First-principles data

| compound | symmetry | case | functional | remark | result | observed |
|---|---|---|---|---|---|---|
| K5AuPSb | P63mc | - | DFT (LDA) | - | atomic volume 33.1 Å3/atom | - |
| trigonal Ta4CN | P31m | - | DFT-PBEsol | - | atomic volume 13.3 Å3/atom | - |
| In2GaAlO6 | R3 | at 6 GPa | HSE06@PBE | - | computed VBM–CBM gap 4.00 eV | - |
| rhombohedral Fe2Co4ZnSi | R-3m | - | WC | doubtful | density of states N(E) averaged over approximately E_F ± 0.2 eV 0.286 states/eV per atom; degree of spin polarisation around E_F 54.90 % | - |
| Hf3Se5Te | - | two-dimensional (2D) nanosheet, uniaxially strained by -0.8% along a shortest lattice vector | PET-OMAD-S (machine-learned potential) | - | strain energy 0.420 meV atom⁻¹; uniaxial membrane stress (negative in compression) -0.442 N/m | - |
| hexagonal In3NTe3 | P-62m | - | DFT-r2SCAN | doubtful: it includes the strain energy of another functional's geometry | E_f 0.12 eV atom⁻¹ | - |
| tetragonal ordered Hf0.4Zr0.6O2 | I4/mmm | biaxially strained by +1% in the (001) plane | DFT-PBEsol | - | electron band mass 0.81 m_0 | - |
| B1 scandium mononitride | - | biaxially strained by -1% in the (001) plane | DFT-PBE | without LO-TO splitting | ω_max(Γ) 319 cm^-1 | ScN (Fm-3m): highest zone-centre phonon = 340.7 cm⁻¹ (film, spectroscopic ellipsometry) |
| monoclinic Ag3Cu5O4 | Cm | biaxially strained by +1.5% in the (001) plane | CHGNet 0.3.0+D3(BJ) (machine-learned potential) | - | atomic volume 14.2 Å3/atom | - |
| monoclinic silver antimony sulfide | C2/c | - | DFT-r2SCAN | - | directional harmonic mean hole mass ⟨1/m_h*⟩⁻¹ 1.237 m_0 | - |
| orthorhombic InAl2PAs2 | Imm2 | biaxially strained by +1.2% in the (010) plane | DFT-PBE | doubtful | one-third of the trace of the high-frequency dielectric tensor 10.46; direction-averaged n(0) 3.234 | - |
| MoS2 | - | sheet, -1.5% uniaxial strain along a shortest lattice vector | DFT-HSE06 | - | IP 6.37 eV | - |
| WNbO4 | P-421m | - | LAK | - | density of states N(E) averaged over approximately E_F ± 0.4 eV 0.343 states/eV per atom | - |
| hexagonal InGaTe3 | P63/mmc | - | DFT-PBEsol | - | E_f -0.07 eV atom⁻¹ | - |
| orthorhombic ordered Ta0.75Nb0.25Ge | Pmmm | - | DFT-PBE | - | density of states N(E) averaged over approximately E_F ± 0.2 eV 0.667 states/eV per atom | - |
| hexagonal ordered Ti0.5Zr0.5C | P63mc | - | DFT-PBE | doubtful | density of states N(E) averaged over approximately E_F ± 0.2 eV 0.073 states/eV per atom | - |
| rhombohedral strontium magnesium fluoride | R-3m | - | DFT-PBEsol | - | computed VBM–CBM gap 5.83 eV | - |
| cubic lithium bismuthide | - | uniaxially strained by -2.25% along [111], zero transverse strain | GW (G₀W₀@PBE) | - | computed direct gap E_g,dir 1.902 eV | - |
| tetragonal Ba2MnNiO6 | P4/mmm | -0.5% [110] uniaxial strain | revPBE | - | computed VBM–CBM gap 0.00 eV | - |
| tetragonal RbCa2AsSe | I-4m2 | - | DFT-r2SCAN | - | directional harmonic mean hole mass ⟨1/m_h*⟩⁻¹ 1.368 m_0 | - |
| trigonal RuCoNiAl6 | P3m1 | - | DFT-PBEsol | - | E_f -0.33 eV atom⁻¹ | - |
| monoclinic zirconium orthosilicate | P2 | same cell size and shape as TiSiO4 | DFT-r2SCAN | doubtful | directional harmonic mean hole mass ⟨1/m_h*⟩⁻¹ 3.325 m_0 | - |
| monoclinic Sn2Pb3SeTe4 | Cm | - | DFT (LDA) | doubtful: the gap is so narrow that the bands may be inverted | directional harmonic mean hole mass ⟨1/m_h*⟩⁻¹ 0.097 m_0 | - |
| Sc3BAlN5 | Cm | - | HSE03 | - | computed direct gap E_g,dir 2.100 eV | - |